Calculated properties

TiGeO4 in No. 65, (100)-oriented surface, 12.8-Å-thick slab / B3LYP / theoretical direct gap E_g,dir: 3.512 eV
r-BN in R3m, sheet, 4 layers / HSE06@PBE / theoretical direct gap E_g,dir: 5.647 eV; vs expt.: BN (hexagonal (h-BN), P63/mmc): smallest direct gap = 6.45 eV (film, doped, 300 K, photocurrent excitation spectroscopy)
wolframite-type MgWO4 / r²SCAN / theoretical direct gap E_g,dir: 3.835 eV; vs expt.: optical gap = 4.17 eV (at an unstated temperature, by ultraviolet–visible spectroscopy, on a sample made by solid-state reaction)
W2MoS5Te in No. 8, isolated sheet, thickness 1 layer / PBE / theoretical direct gap E_g,dir: 1.772 eV
Sr2HfSiO6 in No. 225, (110)-oriented surface, 10.9-Å-thick slab / r²SCAN+D3(BJ) / theoretical direct gap E_g,dir: 1.753 eV
SnSiO4 in Pmn21 / r²SCAN / theoretical direct gap E_g,dir: 2.851 eV
zircon-type BNbO4, (110)-oriented surface, 4.4-Å-thick slab / HSE06@PBE / theoretical direct gap E_g,dir: 4.556 eV
InBP2 in No. 156, (11-20)-oriented surface, 7.2-Å-thick slab / optB86b-vdW / theoretical direct gap E_g,dir: 1.015 eV
hexagonal InN, (11-20)-oriented surface, 7.2-Å-thick slab / PBEsol / theoretical direct gap E_g,dir: 0.614 eV; vs expt.: bulk InN (P63mc): band gap = 0.7 eV (approximate)
ordered Ga0.5Al0.5As in No. 8, (010)-oriented surface, 6.0-Å-thick slab / HSE06@PBE / theoretical direct gap E_g,dir: 1.033 eV
GeSiO4 in P21/c / PBEsol / theoretical direct gap E_g,dir: 2.660 eV
Li2HCl in No. 166, (10-10)-oriented surface, 6.7-Å-thick slab / HSE06@PBE / theoretical direct gap E_g,dir: 3.973 eV
Ba2ZrS4 in I4/mmm, (100) surface, 7.4 Å film / HSE06@PBE / theoretical direct gap E_g,dir: 2.171 eV
PtS2 in No. 164, isolated sheet, 2 layers thick / HSE06 / theoretical direct gap E_g,dir: 1.923 eV
half-Heusler HfNiSi, (110)-oriented surface, 8.1-Å-thick slab / PBEsol (remark: doubtful: the gap is so narrow that the bands may be crossed or inverted) / theoretical direct gap E_g,dir: 0.328 eV
ordered Hf0.5Zr0.5O2 in No. 14, (010)-oriented surface, 9.8-Å-thick slab / PBE / theoretical direct gap E_g,dir: 4.045 eV
LaYSc2O6 in No. 8, (010)-oriented surface, 3.5-Å-thick slab / HSE06 / theoretical direct gap E_g,dir: 4.266 eV
NaYS2 in No. 166, (11-20)-oriented surface, 4.0-Å-thick slab / optB88-vdW / theoretical direct gap E_g,dir: 3.054 eV
In2PBr in No. 31 / r²SCAN / theoretical direct gap E_g,dir: 1.516 eV
2H-SnS2, isolated sheet, 4 layers thick / rev-vdW-DF2 / theoretical direct gap E_g,dir: 1.580 eV; vs expt.: bulk SnS2 (CdI2 type, P-3m1): smallest direct gap = 2.88 eV (single crystal, forbidden direct transitions, optical absorption)
Y3C2Br in P-3m1, (11-20) surface, 7.2 Å film / HSE06 / theoretical direct gap E_g,dir: 1.020 eV
Cs2SnBr2I4 in No. 44 / RPBE / theoretical direct gap E_g,dir: 0.491 eV; vs expt.: Cs2SnBr2I4 (alloy, Fm-3m): optical gap = 1.4 eV (film, UV-vis-NIR absorption edge)
TiO2, thin film exposing the (001) face, about 9 Å thick, with selenium in place of the outermost oxygen / HSE06 / theoretical direct gap E_g,dir: 2.925 eV
ferroelectric LiTaO3 in R3c / PBE / theoretical direct gap E_g,dir: 3.727 eV; vs expt.: smallest direct gap = 4.9 eV (298 K)